[DFT (PBEsol)] SnGe3O8 (Immm) (remark: doubtful): static ε_r = 15.7
[DFT (PBE)] Hf2TiSe3Te3, two-dimensional structure, under an in-plane biaxial strain of +1%: density of states within about 0.2 eV of the Fermi energy = 0.231 states/eV per atom, energy relative to the unstrained structure = 1.399 meV per atom, average in-plane stress (tensile positive) = 0.596 N/m
[DFT (PBE)] YGaN2 (P-4m2): ρ = 5.182 g/cm³, average nearest-neighbor distance = 2.091 Å, cell parameter a = 3.500 Å, length of lattice vector c = 4.882 Å, average distance from the Y site to its 4 nearest neighbors = 2.232 Å
[DFT-LDA] YGa2N3 (P-3m1) (remark: doubtful: it includes the strain energy of another functional's geometry): enthalpy of formation = -0.82 eV atom⁻¹
[rigid-ion Morse (force field)] GeSiO4 (C2): average volume per atom = 17.6 A^3/atom
[DFT (PBEsol)] Ba2SnTiO6 (P4/mmm), -1.5% equibiaxial strain in (110): energy relative to the unstrained structure = 6.731 meV per atom, average in-plane normal stress (+ tensile, − compressive) = -5.286 GPa
[PET-MAD-S 1.6 (machine-learned potential)] Rb5CuSe3 (P-62m): lowest optical phonon frequency at Γ (imaginary shown as negative) = 17.72 cm-1
[PET-OMAD-S (machine-learned potential)] monoclinic WO3 (P21/c): average volume per atom = 13.8 A^3/atom [measured: volume 13.24 Å³/atom (diffraction)]
[r2SCAN meta-GGA] In2GaAlS6 (P-6m2) (remark: doubtful: it includes the strain energy of another functional's geometry): enthalpy of formation = -0.80 eV atom⁻¹
[DFT (PBEsol)] HfTaN2 (P-6m2): density of states within about 0.2 eV of the Fermi energy = 0.322 states/eV per atom, Fermi velocity averaged over the Fermi surface = 4.955 10⁵ m/s
[MACE-MPA-0 (machine-learned potential)] SrTiO3 (P4mm), +1.6% equibiaxial strain in (001), other strain components zero (remark: without LO-TO splitting): highest Γ-point phonon frequency = 541 cm-1 [measured: unstrained SrTiO3 (cubic perovskite, Pm-3m): highest zone-centre phonon 546.1 cm⁻¹ (single crystal, 300 K, FTIR reflectivity)]
[r2SCAN meta-GGA] Hf2ZrNiSi4 (Pm): average volume per atom = 16.3 A^3/atom
[DFT (PBE)] MnPt2Ni9 (P4/mmm): density of states within about 0.4 eV of the Fermi energy = 1.343 states/eV per atom, spin polarisation of the electronic states near the Fermi level = -41.26 %, largest local spin magnetic moment μ_spin = 3.375 μ_B
[DFT (PBE)] zinc-blende GaAs (F-43m), +4.5% uniaxial strain along [110], other dimensions held: energy relative to the unstrained structure = 15.75 meV per atom, σ (uniaxial, tension positive) = 4.674 GPa
[DFT (PBE)] Ba3Zr2S4Te3 (I4mm): average volume per atom = 32.4 A^3/atom
[PBEsol+D3] Bi4SeTe5, two-dimensional structure, uniaxial strain ε_xx = -1%, x ∥ shortest lattice vector (remark: doubtful): electron affinity (EA) = 4.69 eV